Calculated properties

Formula, Symmetry, Case, expt., Functional, Remark, Result
In7N3As3Sb, Imm2, -0.8% uniaxial strain along [001], -, r2SCAN, -, longest distance from N to its first shell of neighbours 2.282 Å; mean transverse strain 0.292 %
AuTaF6, P42/mcm, -, -, mBEEF, doubtful, hole mass (harmonic mean over directions) 2.705 m_e
VCsOBrCl₃, "P1, no. 1", -, -, r2SCAN+D3(BJ)-ATM, doubtful, mean electron mass 3.04 electron masses
Hf₂ZrSSe₅, "P3m1, no. 156", in the ZrPt₂SSe₅ lattice, -, HSE06+D3(BJ), -, density of states within about 0.2 eV of the Fermi level 0.076 states/eV per atom
Zr-Ti-Ag-Au compound Zr₆Ti₄AgAu, "I4/mmm, no. 139", -, -, r2SCAN, -, lowest optical phonon at the zone centre (negative if imaginary) 65.67 cm⁻¹
NiAs-type NbS, -, -1.5% (101̄0) biaxial strain, unstrained NbS (P63/mmc): volume 15.42 Å³/atom (diffraction), MACE-MPA-0 (machine-learned potential), -, volume 15.6 Å³ per atom
ScRhCu2, P4/mmm, -, -, r2SCAN, -, volume 13.9 Å³ per atom
MnFeInGa, Pmmm, -2% biaxial strain in the (010) plane, -, PBEsol, -, lowest optical phonon at the zone centre (negative if imaginary) 110.3 cm⁻¹